At the r2SCAN level, V4GaPb [P4/mmm] shows a volume of 15.2 Å³ per atom.
At the r2SCAN level, Mg2OsGa3 [R-3m, No. 166] shows a volume of 16.4 Å³ per atom.
At the rev-vdW-DF2 level, SiSe2 [Ibam, No. 72] (remark: doubtful: it relaxed to a cell whose proportions differ from the given one's by over 8%) shows a volume of 27.7 Å³ per atom. Experimentally, SiSe2 (Ibam) has a volume of 28.25 Å³/atom (diffraction).
At the r2SCAN level, MgCdZn2O4 [R3m] shows a lattice constant a of 3.291 Å, a lattice parameter c of 32.94 Å, a mass density of 5.344 g cm⁻³, a mean NN distance of 1.986 Å, a min. Mg–1NN distance of 1.960 Å and a maximum distance from Mg to its first-shell neighbors of 1.992 Å.
At the HSE06 level, LaRuRhPt3 [Imma, No. 74] shows a calculated bandgap of 0.00 eV.
At the PBEsol level, InAlS3 [P63/mmc] (-1% biaxial strain in the (10-10) plane) (remark: doubtful) shows a static εr of 39.4.
According to mBEEF, CsHSb2MoO9 [P2_1/c, No. 14] has a calculated bandgap of 2.58 eV.
According to WC, BaPbZr2O6 [Amm2] has a formation energy of -3.07 eV per atom.
At the PBEsol level, Rh3GaGe2 [P6/mmm, No. 191] shows a mass density of 8.876 g cm⁻³, a mean NN distance of 2.523 Å, a lattice constant a of 5.402 Å, a lattice parameter c of 3.876 Å and an average Rh-site bond length (10 nearest neighbors) of 2.616 Å.
According to Hartree-Fock, ScVB2O6 [R-3] has a maximum site-projected spin moment of 1.667 Bohr magnetons.
At the PET-MAD-S 1.6 (machine-learned potential) level, TaW3C2N2 [Cm, No. 8] (uniaxial [001] strain of +0.8%) shows a strain energy of 0.893 meV atom⁻¹ and a uniaxial stress (tension positive) of 3.514 GPa.
At the mBJ level, C4Si [R3m, No. 160] (uniaxial [0001] strain of -2.4%) shows a calculated direct gap Eg,dir of 4.283 eV.
At the rVV10 level, CO2 [Cmce, No. 64] (under an applied pressure of 2 GPa) (remark: without LO-TO splitting) shows a highest-frequency Γ mode without LO–TO splitting of 2304 cm⁻¹. Measurements on CO2 (alpha-CO2 (cubic), Pa-3) find a highest zone-centre phonon of 2344 cm⁻¹ (film, 65 K, infrared transmission spectroscopy).
According to PBEsol, CuO [Cmce, No. 64] has a mean density of states in a window of roughly ±0.4 eV centred on EF of 0.738 states/eV per atom.
At the RPA@r2SCAN level, Rh4Pt3 [Imm2] (remark: doubtful: it includes the strain energy of another functional's geometry) shows a formation energy of -0.01 eV per atom.
According to r2SCAN-L, YFe2Al2 [I4/mmm, No. 139] (alternating spin-up and spin-down (110) planes) has a mean density of states in a window of roughly ±0.4 eV centred on EF of 0.881 states/eV per atom and a maximum site-projected spin moment of 1.384 Bohr magnetons.
According to LDA, CdHg2SSe2 [Imm2, No. 44] has a calculated bandgap of 0.00 eV.
At the r2SCAN level, Y3AsO6 [R-3] shows a formation energy of -3.14 eV per atom.